Computed values

We ran vdW-DF-cx on SnGeSb2Te5 (R3m, no. 160) and found that its calculated band gap Eg is 0.00 eV.
In experiments on PtSi (Pnma), a = 5.577 Å (diffraction, on the paper's own axes). In experiments on unstrained PtSi (MnP type, Pnma), the density is 12.394 g/cm³ (X-ray density). When MnP-type platinum monosilicide ((001) biaxial strain, ε = +2.4%) is calculated with DFT (PBE), the lattice constant a is 5.798 Å, the lattice constant b is 3.721 Å, the unit-cell edge length c is 5.867 Å, the density ρ is 11.71 g/cm³, the average distance from each atom to its closest neighbor is 2.447 Å and the minimum distance from Si to its nearest neighbors is 2.447 Å.
When CaS (calcium sulphide) (Fm-3m, no. 225) (lattice parameters set to CaSe values) is calculated with DFT (PBEsol), the effective mass of electrons is 0.47 mₑ.
When a sheet of HfPtS2Se2 is calculated with DFT (r2SCAN), the calculated lowest direct bandgap is 1.271 eV.
When VZrN2Cl (F222, no. 22) is calculated with vdW-DF-C09, the net magnetization is 0.00 Bohr magnetons per atom.
We ran DFT (PBEsol) on Fe3Si (Pm-3n) (on the lattice of V3Si) and found that its average distance from each atom to its closest neighbor is 2.393 Å and its average distance from the Fe site to its 14 nearest neighbors is 2.702 Å.
When TaNbS5 (Amm2) is calculated with DFT (PBE), the volume per atom is 24.7 A^3/atom.
We ran PBE+D3(BJ) on HfZrS4 (P-3m1) (on the lattice of HfTiS4) and found that its calculated lowest direct bandgap is 1.263 eV.
When La4NiOS6 (P63mc) is calculated with DFT (PBE), the lowest zone-centre optic mode frequency (negative when imaginary) is 12.86 cm^-1.
We ran PET-OMAD-S+D3(BJ) (machine-learned potential) on GaAlAs2 (P-4m2, no. 115) (lattice parameters set to GaAlP2 values) and found that its G_VRH is 35.27 GPa, its Young's modulus E in the Hill approximation is 96.34 GPa, its elastic modulus C11 is 178.3 GPa, its elastic modulus C12 is 75.19 GPa, its elastic modulus C13 is 105.5 GPa and its elastic modulus C33 is 147.1 GPa.
When Hf3ZrO8 (I-42m) is calculated with DFT (LDA) (remark: doubtful), the harmonic mean of the directional hole effective masses is 1.271 mₑ.
When KBiTi2O6 (Pmm2, no. 25) is calculated with DFT (r2SCAN), the effective mass of electrons is 1.26 mₑ.